Calculated properties

Q: What does optB88-vdW give for PtTiNb$_{2}$S$_{8}$ [P3m1]?
A: The D(E) averaged from about 0.4 eV below to about 0.4 eV above E$_{F}$ is 0.378 states/eV per atom.

Task: estimate the CHGNet 0.3.0 (machine-learned potential) result for NiCu$_{3}$O$_{6}$ [Cmmm] (remark: without LO-TO splitting).
Answer: highest optical phonon frequency at Γ 615 cm-1

Task: estimate the PET-OMAD-S (machine-learned potential) result for CaLiAs [P$\bar{6}$m2].
Answer: lowest q = 0 optical phonon frequency ν$_{opt}$ (minus sign if imaginary) 104.9 cm-1

Task: estimate the r²SCAN result for MoPt [Pmma] (+1.5% biaxial strain in the (001) plane).
Answer: cell length a 4.543 Å, unit cell dimension b 2.770 Å, c lattice constant 4.904 Å, mass per unit volume 15.66 g/cm^3, mean nearest-neighbour (NN) spacing 2.770 Å and minimum distance from Pt to its nearest neighbors 2.770 Å
In experiments on MoPt (Pmma), a = 4.475, b = 2.729, c = 4.914 Å (on the paper's own axes). In experiments on unstrained MoPt (phase not stated), the density is 15.7 g/cm³ (approximate).

Task: estimate the PBEsol+D3(BJ) result for ZnGeSb$_{2}$ [R3m].
Answer: volume per atom 27.3 Å^3/atom

Q: What does r²SCAN give for manganese tetraboride [Immm] (+1% biaxial strain in the (001) plane)?
A: The D(E) averaged from about 0.2 eV below to about 0.2 eV above E$_{F}$ is 0.099 states/eV per atom, the near-E$_{F}$ spin polarization is -22.37 % and the maximum atom-resolved spin moment is 0.720 μ_B.

Task: estimate the r²SCAN result for AuVS$_{2}$ [R$\bar{3}$m] (at 20 GPa).
Answer: D(E) averaged from about 0.2 eV below to about 0.2 eV above E$_{F}$ 0.357 states/eV per atom and Fermi-surface average of v$_{F}$ 4.262 10⁵ m/s

Task: estimate the LDA result for methane [I$\bar{4}$3m] (remark: doubtful: the pseudopotential, basis or grid may have caused an error).
Answer: direction-averaged hole mass m$_{h}$ (harmonic mean) 1.409 mₑ

Task: estimate the HLE17 result for K$_{2}$Te$_{5}$ [C2/m].
Answer: direction-averaged hole mass m$_{h}$ (harmonic mean) 0.452 mₑ

Q: What does r²SCAN give for NaAgO$_{2}$ [Pmmm]?
A: The volume per atom is 12.9 Å^3/atom.

Task: estimate the DSH result for Tl$_{2}$SeCl$_{4}$Br$_{2}$ [I4/mmm] (+3% biaxial strain in the (001) plane, other dimensions held).
Answer: calculated E$_{gap}$ 3.73 eV

Task: estimate the M06-SX result for NiMoF$_{6}$ [R$\bar{3}$] (-1.2% uniaxial strain along [0001]).
Answer: calculated minimum direct band gap 2.912 eV and maximum atom-resolved spin moment 1.829 μ_B